First-principles data

We ran HSEsol+SOC on Ta2TiC2 in Immm and found that its cell volume per atom is 12.4 Å3/atom.

We ran HSE06 on InAl3AsSb3 in Cm and found that its cell volume per atom is 28.9 Å3/atom.

When CsCu2BiCl6 in R-3 (at 1 GPa) is calculated with PBEsol, the cell volume per atom is 30.6 Å3/atom.

When PbGe in Pmm2 is calculated with PBEsol, the cell volume per atom is 31.6 Å3/atom.

When Y8Ru2CoNi in P422 is calculated with r²SCAN+rVV10, the cell volume per atom is 23.8 Å3/atom.

As measured, SnZnCa (P63mc) has a volume of 23.86 Å³/atom (diffraction). We ran PBEsol on SnZnCa in P4/nmm and found that its cell volume per atom is 23.8 Å3/atom.

We ran r²SCAN+rVV10 on WV3 in Cmcm and found that its cell volume per atom is 13.8 Å3/atom.

We ran LDA on In2Na2SeTe3 in C2 and found that its cell volume per atom is 33.6 Å3/atom.

When W2VTa in Imm2 is calculated with r²SCAN, the cell volume per atom is 15.7 Å3/atom.

We ran r²SCAN on AlRu3Ta2 in P4/mmm and found that its cell volume per atom is 14.9 Å3/atom.

When Si2GeC in P-4m2 is calculated with PET-OMat-S (machine-learned potential), the cell volume per atom is 15.3 Å3/atom.

We ran optPBE-vdW on IrSc2Mg in Fm-3m and found that its cell volume per atom is 18.7 Å3/atom.